Simulation summary

Compound & Symmetry & Case & Theory & Remark & Result & expt. \\
\hline
LiMgAuSe2 & Pccm & - & r2SCAN+D3(BJ)+SOC & - & electron effective mass m* 0.59 m0 & - \\
Al$_{6}$Co$_{2}$IrTi$_{3}$ & Cmmm & - & hybrid DFT (HSE06) & - & polycrystalline P-wave velocity 6.877 km s⁻¹; shear sound speed (polycrystalline) 4.072 km s⁻¹; Debye temperature from elastic wave velocities 557.2 K & - \\
IrMo$_{4}$Rh$_{3}$ & I4/mmm & - & BLYP & - & D(E) averaged from about 0.4 eV below to about 0.4 eV above E$_{F}$ 0.669 states/eV per atom & - \\
AgCu$_{5}$ & P4/mmm & at a pressure of 20 GPa & EAM (force field) & without LO-TO splitting & top zone-centre optical mode 315 cm^-1 & - \\
Mo$_{5}$Nb$_{2}$Ta & I4/mmm & - & PET-OMAD-S (machine-learned potential) & - & ΔH$_{f}$ -0.11 eV per atom & - \\
ZrCoZn & Cmcm & +1.6% uniaxial strain along [001] & DFT (LDA) & - & atomic volume 14.5 Å3/atom & - \\
CaZn$_{4}$ & I4/mmm & - & MS1 & - & atomic volume 18.5 Å3/atom & - \\
As$_{3}$BiGa$_{4}$ & Amm2 & - & PET-OMAD-S (machine-learned potential) & - & lowest zone-centre optic mode frequency (negative when imaginary) 33.94 cm^-1 & - \\
TiMo$_5$IrAg & Pmm2, orthorhombic & - & DFT (PBEsol) & - & atomic volume 15.3 Å3/atom & - \\
osmium tetraoxide & I$\bar{4}$2m & at a pressure of 6 GPa & PET-OMat-S+D3(BJ) (machine-learned potential) & - & atomic volume 13.1 Å3/atom & OsO4 (C2) at ambient pressure: volume = 16.43 Å³/atom (diffraction) \\
GeS$_{5}$SeSn$_{2}$ & P3m1 & - & r2SCAN+rVV10 & - & density 4.503 g/cm3; nearest-neighbor distance averaged over all atoms 2.540 Å; lattice constant a 3.610 Å; lattice parameter c 17.95 Å; mean Ge-site bond distance (CN = 6) 2.472 Å & - \\
InGa3Se4I4 & P1 & - & rVV10 & - & directionally averaged hole effective mass (harmonic mean) 0.431 m0; G$_{Hill}$ 8.22 GPa; Young's modulus (Voigt–Reuss–Hill average) 21.42 GPa; maximum zone-centre vibrational frequency of the computational cell 250.5 cm^-1; mixing enthalpy with respect to C2/m GaSeI and C2/m InSeI 4.454 meV atom⁻¹; isotropic Poisson ratio (VRH) 0.302 & - \\
ordered GdAs$_{0.2}$Sb$_{0.8}$ & I4/mmm & - & MACE-MPA-0 (machine-learned potential) & - & atomic volume 29.8 Å3/atom & - \\
Ni2MnCu & C2/c & - & HISS & not the ground state & D(E) averaged from about 0.4 eV below to about 0.4 eV above E$_{F}$ 0.265 states/eV per atom; spin polarization P close to the Fermi level -16.46 %; largest local spin magnetic moment μ$_{spin}$ 4.388 μ_B & - \\
ordered Sn$_{0.4}$Si$_{0.6}$ & Imm2 & at a pressure of 1.5 GPa & DFT (PBEsol) & - & lowest zone-centre optic mode frequency (negative when imaginary) 34.40 cm^-1 & - \\
Fe2Al3Ga & C2 & +1% biaxial strain in the (001) plane, other dimensions held & CHGNet 0.3.0 (machine-learned potential) & - & strain-induced change in total energy 2.004 meV atom⁻¹; mean in-plane normal stress in the tension-positive convention 2.274 GPa & - \\